Computed values

Formula & Space group & Theory & Remark & Result & measured \\
\hline
trigonal Al2CuCd & P-3m1, trigonal & PET-MAD-S 1.6 (machine-learned potential) & - & shear modulus (Hill average) 29.01 GPa; Young's modulus (Hill average) 76.60 GPa; elastic constant C11 135.9 GPa; elastic constant C12 35.62 GPa; elastic constant C13 40.40 GPa; elastic constant C33 134.9 GPa & - \\
orthorhombic CuPdCoFe & Pmmm, orthorhombic & EAM (force field) & doubtful: it relaxed to a cell whose proportions differ from the given one's by over 8% & shear modulus (Hill average) 46.57 GPa; Young's modulus (Hill average) 126.2 GPa; Poisson's ratio (Hill average) 0.355; longitudinal speed of sound in a polycrystal 4.689 km/s; transverse speed of sound in a polycrystal 2.222 km/s; elastic Debye temperature 320.4 K & - \\
Pt2Co3Ni3 & P4mm & EAM (force field) & - & shear modulus (Hill average) 60.87 GPa; Young's modulus (Hill average) 165.8 GPa; elastic constant C11 243.3 GPa; elastic constant C12 179.6 GPa; elastic constant C13 179.4 GPa; elastic constant C33 242.2 GPa & - \\
cubic Ge5C3 & P-43m, cubic & LDA & - & shear modulus (Hill average) 98.97 GPa; Young's modulus (Hill average) 241.1 GPa; elastic constant C11 241.1 GPa; elastic constant C12 93.28 GPa; elastic constant C44 120.3 GPa; Poisson's ratio (Hill average) 0.218 & - \\
alpha-germanium telluride & - & LDA & - & shear modulus (Hill average) 35.80 GPa; Young's modulus (Hill average) 85.80 GPa; elastic constant C11 113.2 GPa; elastic constant C12 19.45 GPa; elastic constant C13 28.06 GPa & shear modulus 20 GPa (resonant ultrasound spectroscopy at room temperature), Young's modulus 58.5 GPa (rhombohedral, ceramic, 300 K, derived from ultrasonic sound velocities) \\
hexagonal lanthanum oxide & P-3m1, trigonal & PBEsol & - & shear modulus (Hill average) 43.64 GPa; Young's modulus (Hill average) 117.1 GPa; elastic constant C11 215.9 GPa; elastic constant C12 130.7 GPa; elastic constant C13 86.39 GPa & - \\
rhombohedral InSc3Y3N7 & R3m, rhombohedral & PET-OMat-S (machine-learned potential) & - & shear modulus (Hill average) 110.1 GPa; Young's modulus (Hill average) 270.8 GPa; elastic constant C11 328.7 GPa; elastic constant C12 93.61 GPa; elastic constant C13 80.34 GPa; elastic constant C33 334.7 GPa & - \\
cubic titanium disulfide & Fd-3m, cubic & LDA & - & shear modulus (Hill average) 34.37 GPa; Young's modulus (Hill average) 87.10 GPa; elastic constant C11 95.34 GPa; elastic constant C12 45.77 GPa; elastic constant C44 42.79 GPa; Poisson's ratio (Hill average) 0.267 & - \\
monoclinic TaBiBr8 & P2/m, monoclinic & PBE+D3(BJ) & - & shear modulus (Hill average) 7.67 GPa; Young's modulus (Hill average) 19.58 GPa; Poisson's ratio (Hill average) 0.277 & - \\
tetragonal Nb2ZrBa3O9 & P4/mmm, tetragonal & SevenNet-l3i5 (machine-learned potential) & - & shear modulus (Hill average) 76.67 GPa; Young's modulus (Hill average) 197.2 GPa; Poisson's ratio (Hill average) 0.286; longitudinal speed of sound in a polycrystal 6.390 km/s; transverse speed of sound in a polycrystal 3.496 km/s; elastic Debye temperature 473.8 K & - \\
ST12 carbon & - & MACE-MPA-0 (machine-learned potential) & - & shear modulus (Hill average) 445.9 GPa; Young's modulus (Hill average) 1001 GPa; energy relative to the P63/mmc structure 941.0 meV/atom; Poisson's ratio (Hill average) 0.122; Vickers hardness (empirical estimate) 67.33 GPa; longitudinal speed of sound in a polycrystal 16.88 km/s & C (diamond, Fd-3m): shear modulus 535.7 GPa (isotropic polycrystal average), Young's modulus 1000 GPa (type IIa), Poisson's ratio 0.07 (CVD), microindentation hardness 10060 kgf/mm²; C60 (3D-polymerized fullerite): longitudinal speed of sound 18.4 km/s (ultrahard, quenched after synthesis at 13 GPa and 1770 K, acoustic microscopy) \\
Si (silicon) & - & GFN1-xTB (tight binding) & - & shear modulus (Hill average) 46.97 GPa; Young's modulus (Hill average) 118.8 GPa; elastic constant C11 129.3 GPa; elastic constant C12 61.36 GPa; elastic constant C44 58.38 GPa; Poisson's ratio (Hill average) 0.264 & shear modulus 66.5 GPa, Young's modulus 160 GPa (diamond), C11 166 GPa (diamond, ultrasonic wave propagation), C12 65 GPa (cubic, single crystal), C44 80 GPa (cubic), Poisson's ratio 0.279 \\
triclinic ZnCoO2 & P1, triclinic & CHGNet 0.3.0 (machine-learned potential) & - & shear modulus (Hill average) 24.29 GPa; Young's modulus (Hill average) 67.29 GPa; highest zone-centre vibration of the computed cell 441.8 cm⁻¹; Poisson's ratio (Hill average) 0.385; longitudinal speed of sound in a polycrystal 4.974 km/s; transverse speed of sound in a polycrystal 2.151 km/s & - \\
trigonal Zn2CdSe3 & P3m1, trigonal & Stillinger-Weber (force field) & - & shear modulus (Hill average) 29.74 GPa; Young's modulus (Hill average) 76.92 GPa; elastic constant C11 114.4 GPa; elastic constant C12 45.24 GPa; elastic constant C13 36.56 GPa; elastic constant C33 96.56 GPa & - \\
rutile hafnium oxide & - & r2SCAN+D3(BJ)-ATM & - & shear modulus (Hill average) 108.7 GPa; Young's modulus (Hill average) 281.8 GPa; elastic constant C11 286.9 GPa; elastic constant C12 203.7 GPa; elastic constant C13 156.0 GPa & HfO2 (P21/c): shear modulus 109.2 GPa (powder, sonic resonance at room temperature); HfO2 (monoclinic, P21/c): Young's modulus 240 GPa (298 K) \\
tetragonal W2SiC & P4/mmm, tetragonal & PET-OMAD-S (machine-learned potential) & - & shear modulus (Hill average) 58.69 GPa; Young's modulus (Hill average) 163.8 GPa; elastic constant C11 337.0 GPa; elastic constant C12 309.0 GPa; elastic constant C13 139.3 GPa; elastic constant C33 497.7 GPa & - \\
trigonal LuBiO3 & P3m1, trigonal & PBE & doubtful & shear modulus (Hill average) 28.88 GPa; Young's modulus (Hill average) 80.78 GPa; Poisson's ratio (Hill average) 0.398; longitudinal speed of sound in a polycrystal 4.125 km/s; transverse speed of sound in a polycrystal 1.695 km/s; elastic Debye temperature 235.5 K & - \\
SnO & Pmn21 & optB88-vdW & - & shear modulus (Hill average) 8.78 GPa; Young's modulus (Hill average) 22.16 GPa; Poisson's ratio (Hill average) 0.262 & - \\
monoclinic MoHfO4 & P21, monoclinic & PET-OMat-S (machine-learned potential) & - & shear modulus (Hill average) 97.05 GPa; Young's modulus (Hill average) 253.1 GPa; Poisson's ratio (Hill average) 0.304; longitudinal speed of sound in a polycrystal 6.505 km/s; transverse speed of sound in a polycrystal 3.452 km/s; elastic Debye temperature 508.8 K & - \\
cubic lead titanate & Pm-3m, cubic & LDA & - & shear modulus (Hill average) 105.6 GPa; Young's modulus (Hill average) 270.6 GPa; elastic constant C11 347.8 GPa; elastic constant C12 135.3 GPa; elastic constant C44 105.2 GPa & C11 234 GPa (cubic paraelectric, 783 K), C44 62 GPa (cubic paraelectric, 783 K); PbTiO3 (P4mm): Young's modulus 81 GPa (298 K) \\
monoclinic Ni6Pt2GeSi3 & Pm, monoclinic & SevenNet-l3i5 (machine-learned potential) & doubtful: it relaxed to a cell whose proportions differ from the given one's by over 8% & shear modulus (Hill average) 34.47 GPa; Young's modulus (Hill average) 97.00 GPa; Poisson's ratio (Hill average) 0.407; longitudinal speed of sound in a polycrystal 4.690 km/s; transverse speed of sound in a polycrystal 1.857 km/s; elastic Debye temperature 270.3 K & - \\
rhombohedral ZnAu3Mg2 & R-3m, rhombohedral & MACE-MPA-0 (machine-learned potential) & - & shear modulus (Hill average) 27.13 GPa; Young's modulus (Hill average) 73.71 GPa; elastic constant C11 136.3 GPa; elastic constant C12 73.30 GPa; elastic constant C13 56.40 GPa; elastic constant C33 138.7 GPa & - \\
cubic lead hafnate & Pm-3m, cubic & r²SCAN & - & shear modulus (Hill average) 97.17 GPa; Young's modulus (Hill average) 248.2 GPa; elastic constant C11 363.5 GPa; elastic constant C12 96.92 GPa; elastic constant C44 78.48 GPa & - \\
trigonal Fe8Mo3Ti & P3m1, trigonal & PET-OMat-S (machine-learned potential) & - & shear modulus (Hill average) 84.86 GPa; Young's modulus (Hill average) 217.2 GPa; elastic constant C11 285.4 GPa; elastic constant C12 94.67 GPa; elastic constant C13 107.8 GPa; elastic constant C33 288.8 GPa & - \\